At the WC level, Zr$_{2}$NbB$_{4}$ (No. 71) (keeping the Ti$_{2}$NbB$_{4}$ lattice) shows a density of states within about 0.2 eV of the Fermi level of 0.341 states/eV per atom. According to PET-OMat-S (machine-learned potential), LuPd$_{5}$Ge$_{2}$ (No. 71) has a bulk modulus of 133 GPa. At the DFT (LDA) level, O$_{2}$ClF (No. 9) shows a computed band gap of 4.10 eV. According to DFT-r2SCAN, Zn$_{5}$SnSe$_{4}$Te$_{2}$ (No. 25) has an energy of formation of -0.17 eV/atom. According to DFT-r2SCAN, Heusler MnCo$_{2}$Si (ε$_{biax}$ = -2% in the (111) plane) has a volume of 10.6 Å³/atom. As measured, unstrained MnCo2Si (Fm-3m) has a volume of 11.09 Å³/atom (diffraction). At the DFT-HSE06 level, Ba$_{2}$ReNiO$_{6}$ (No. 225) (remark: doubtful) shows a volume of 13.0 Å³/atom. At the AM05 level, W$_{4}$GaGeC$_{2}$ (No. 187) shows a volume of 13.1 Å³/atom. According to DFT-r2SCAN, FeCu$_{3}$ (No. 139) has a longitudinal speed of sound in a polycrystal of 5.084 km/s, a transverse speed of sound in a polycrystal of 2.428 km/s and an elastic Debye temperature of 357.8 K. At the AM05 level, TiNiCo$_{2}$ (No. 123) (P = 5 GPa) shows a volume of 10.9 Å³/atom. At the PET-OMat-S (machine-learned potential) level, FeAlSi$_{2}$ (No. 63) (uniaxial strain ε = +4.5% along [001]) shows a volume of 13.4 Å³/atom. According to DFT-r2SCAN, AuIn$_{3}$Sb$_{2}$Te$_{2}$ (No. 115) has a volume of 34.3 Å³/atom. At the WC level, CsHgN$_{3}$O$_{6}$ (No. 146) shows a mean electron mass of 0.41 m_e. According to TPSS, AlB2-type hafnium diboride (No. 191) (uniaxial [0001] strain of +3%, laterally clamped) has a density of states within about 0.2 eV of the Fermi level of 0.101 states/eV per atom, an energy relative to the unstrained cell of 12.21 meV/atom and a uniaxial stress, positive in tension of 13.01 GPa. At the DFT-HSE06 level, IrSn (No. 166) shows a computed band gap of 0.00 eV. At the DFT-HSE06 level, BiCaPSr2 (P4/mmm, #123) (at 1.5 GPa) shows a computed band gap of 0.38 eV. At the DFT-r2SCAN level, dicalcium diphosphate (Ca$_{2}$P$_{2}$O$_{7}$) (No. 12) shows a mean electron mass of 0.53 m_e.